Calculated properties

Within PET-OMat-S (machine-learned potential), monoclinic Y₂Sc₂Se₃S (Pm) (biaxially strained by -1% in the (001) plane) (remark: without LO-TO splitting) is found to have an ω_max(Γ) of 322 cm⁻¹.
Within r2SCAN+D3(BJ)-ATM, wurtzite GaAs (P6₃mc) (biaxially strained by -1.5% in the (112̄0) plane) is found to have a strain energy E_s of 5.332 meV atom⁻¹ and an average of the two in-plane principal stresses (tension taken as positive) of -2.561 GPa.
Within DFT-HSE06, monoclinic Al₅AsSb₄ (Cm) is found to have a calculated smallest valence-to-conduction band gap at the same k-point of 1.957 eV and a hole effective mass (harmonic mean over directions) of 0.230 m_0.
LaPtAs (I41md) (+1.5% biaxial strain in the (110) plane) was studied in DFT-PBEsol, where its D(E) averaged from about 0.2 eV below to about 0.2 eV above E_F equals 0.494 states/eV per atom, its strain energy E_s equals 5.838 meV atom⁻¹ and its average of the two in-plane principal stresses (tension taken as positive) equals 2.722 GPa.
Within GFN1-xTB (tight binding), InAl2As3 (Imm2) (-2.4% biaxial strain in the (001) plane) is found to have a strain energy E_s of 5.467 meV atom⁻¹ and an average of the two in-plane principal stresses (tension taken as positive) of -1.672 GPa.
tetragonal Ga₂CO (I4̄2d) was studied in DFT-r2SCAN, where its hole effective mass (harmonic mean over directions) equals 0.900 m_0.
Within r2SCAN+SOC, tetragonal Y₂BiO₂ (I4/mmm) (+4.5% [100] uniaxial strain) is found to have an atomic volume of 20 Å3/atom.
orthorhombic LaPdGa₂Si (Imm2) was studied in DFT-PBEsol, where its enthalpy of formation equals -0.8 eV atom⁻¹.
MgPbSn4Se3S3 (P2/m) was studied in vdW-DF2, where its hole effective mass (harmonic mean over directions) equals 0.176 m_0 and its largest normal-mode wavenumber at the simulation cell's Brillouin-zone center equals 214.4 cm⁻¹.
Within DFT-r2SCAN, tetragonal AlPt₅P (P4/mmm) is found to have an atomic volume of 15 Å3/atom.
Within DFT-r2SCAN, hexagonal Sc₃PtGa₃Si₂ (P6̄2m) is found to have an atomic volume of 17 Å3/atom.
Within r2SCANh+SOC, monoclinic Ga₂SbB₂P₅ (Cm) is found to have an atomic volume of 19 Å3/atom.
Within DFT-r2SCAN, cubic TiN (Pm3̄m) (remark: doubtful: two programs disagree under PBEsol) is found to have a magnetization M of 0.1 μB/atom.
tetragonal CoIn₂Cu (P4/mmm) was studied in DFT-PBEsol (remark: not the ground state), where its enthalpy of formation equals 0.1 eV atom⁻¹.
Within DFT-PBEsol, rhombohedral Mg₂Cd₃Te₅ (R3m) (biaxially strained by -2% in the (101̄0) plane) (remark: without LO-TO splitting) is found to have an ω_max(Γ) of 276 cm⁻¹.
monoclinic W₄TeSe₇ (Cm) was studied in rVV10 (remark: doubtful), where its effective mass of electrons equals 0.54 m_0.
rhombohedral La₂GaFeO₆ (R3̄) was studied in DFT (LDA) (remark: not the ground state), where its max. atomic spin moment m_s equals 4.077 Bohr magnetons.
tetragonal Ti₂Au₃Ag (P4mm) was studied in DFT-PBEsol, where its atomic volume equals 16 Å3/atom.
trigonal Mg₂Cd₄S₃Se₃ (P3m1) was studied in DFT-PBEsol, where its calculated smallest valence-to-conduction band gap at the same k-point equals 1.033 eV.
orthorhombic HfPd (Cmcm) was studied in DFT-r2SCAN, where its enthalpy of formation equals -0.7 eV atom⁻¹. Experiment gives it a formation enthalpy of -134.8 kJ/mol (high-temperature mixing calorimetry at 1400 K).
Within DFT-HSE06, orthorhombic SrMg₂Ti₂O₇ (Imm2) (-3% uniaxial deformation along [100], cell otherwise fixed) is found to have a calculated smallest valence-to-conduction band gap at the same k-point of 4.660 eV.
orthorhombic VIr (Pmma) (cell parameters taken from CrIr) was studied in DFT (LDA), where its calculated band gap equals 0.0 eV.
Within DFT-HSE06, trigonal Ti₃MoAl₂ (P3̄m1) is found to have a compression modulus of 153 GPa.
Within DFT-r2SCAN, rhombohedral CsIO₃ (R3m) is found to have an atomic volume of 21 Å3/atom. When it is measured, the volume is 20.37 Å³/atom (296 K, diffraction).